First-principles data

crystal & space group & case & functional & remark & result & experimental value \\
\hline
Au3Al & Immm & - & GGA-PBEsol & doubtful: two programs disagree under PBEsol & RI at 193 nm 1.383 & - \\
GeHfO₃ & No. 99 & - & HSE & doubtful: two programs disagree under PBEsol & RI at 193 nm 2.853 & - \\
V₃Ta₅ & No. 123 & - & r²SCAN & - & RI at 193 nm 1.392; extinction coefficient k at 193 nm 2.834 & - \\
Zr4Au4AlGa3 & P-43m & - & GGA-PBEsol & doubtful: two programs disagree under PBEsol & RI at 193 nm 1.521 & - \\
K₂BaPtO₄ & No. 119 & - & r²SCAN & - & RI at 193 nm 2.254; extinction coefficient k at 193 nm 0.764 & - \\
SrZrTeO₆ & No. 149 & - & GGA-PBEsol & - & RI at 193 nm 2.189; extinction coefficient k at 193 nm 0.600; directionally averaged long-wavelength refractive index 1.925; birefringence (n_e − n_o) -0.267 & - \\
CaCdMo2O8 & I-4 & - & GGA-PBEsol & - & RI at 193 nm 2.508; extinction coefficient k at 193 nm 0.968; directionally averaged long-wavelength refractive index 2.133; birefringence (n_e − n_o) -0.005 & - \\
AuAgPdSn & No. 40 & - & GGA-PBEsol & doubtful: two programs disagree under PBEsol & RI at 193 nm 1.385 & - \\
Pt₄Ag₃Sn & No. 139 & - & GGA-PBEsol & doubtful: two programs disagree under PBEsol & RI at 193 nm 1.582 & - \\
MgZnSiAl₂ & No. 107 & +1% axial strain in the [110] direction & r²SCAN & doubtful & RI at 193 nm 0.362 & - \\
Ag₃Sn₂Sb & No. 123 & - & vdW-DF2 & - & RI at 193 nm 0.580; extinction coefficient k at 193 nm 1.682 & - \\
Mg₂Y₃ & No. 123 & external pressure of 3 GPa & r²SCAN & doubtful & RI at 193 nm 1.338 & - \\
Fe₂Co₃Ge & No. 164 & - & r²SCAN & - & RI at 193 nm 1.887 & - \\
RuAu₂O₂F₄ & No. 12 & - & GGA-PBEsol & - & RI at 193 nm 1.506; extinction coefficient k at 193 nm 0.777 & - \\
Swarts reagent & No. 194 & - & r²SCAN & doubtful: two programs disagree under PBEsol & RI at 193 nm 2.673 & SbF3 (Ama2): refractive index 1.615 (powder, at 589 nm, middle principal value, grain immersion in white light) \\
CdHfF6 & P4/mmm & -2.25% biaxial strain in the (001) plane, other dimensions held & GGA-PBEsol & - & RI at 193 nm 1.602; extinction coefficient k at 193 nm 0.216 & - \\